We ran r2SCAN0 on AlIn₃PAs₃ (space group R3m, #160) and found that its computed smallest direct gap is 2.041 eV.

When Ru₃Zr₂Si (space group R3̄m, #166) is calculated with DFT (LDA) (remark: doubtful: it includes the strain energy of another functional's geometry), the formation energy from the elements is -0.60 eV/atom.

We ran DFT-HSE06 on NaCs₃Se (space group Pm3̄m, #221) and found that its lattice parameter a is 7.059 Å, its density is 2.364 g/cm^3 and its mean nearest-neighbor separation is 3.822 Å.

We ran r2SCAN+D3(BJ) on carbon dioxide (CO₂) (space group R3̄c, #167) (remark: doubtful) and found that its atomic volume is 13.9 Å3/atom. Experimentally, CO2 (Pa-3) has a volume of 14.82 Å³/atom (150 K, diffraction).

We ran PET-OMat-S (machine-learned potential) on Y6Co4NiPd (space group I4/mmm) (+2.4% uniaxial strain along [100]) and found that its atomic volume is 19.6 Å3/atom.

We ran DFT (LDA) on AuCu₂AsSe₄ (space group I4̄2m, #121) and found that its DOS within ~0.4 eV of EF is 0.419 states/eV per atom.

When Mn2CoAl (space group F-43m) (+3% biaxial strain in the (110) plane, other dimensions held) is calculated with PET-OMat-S+D3(BJ) (machine-learned potential) (remark: without LO-TO splitting), the ω_max(Γ) is 356 cm⁻¹.

We ran DFT-HSE06 on Cd₄SnSe₅ (space group I4̄, #82) (+3% (001) biaxial strain, out-of-plane dimension fixed) and found that its computed smallest direct gap is 2.043 eV.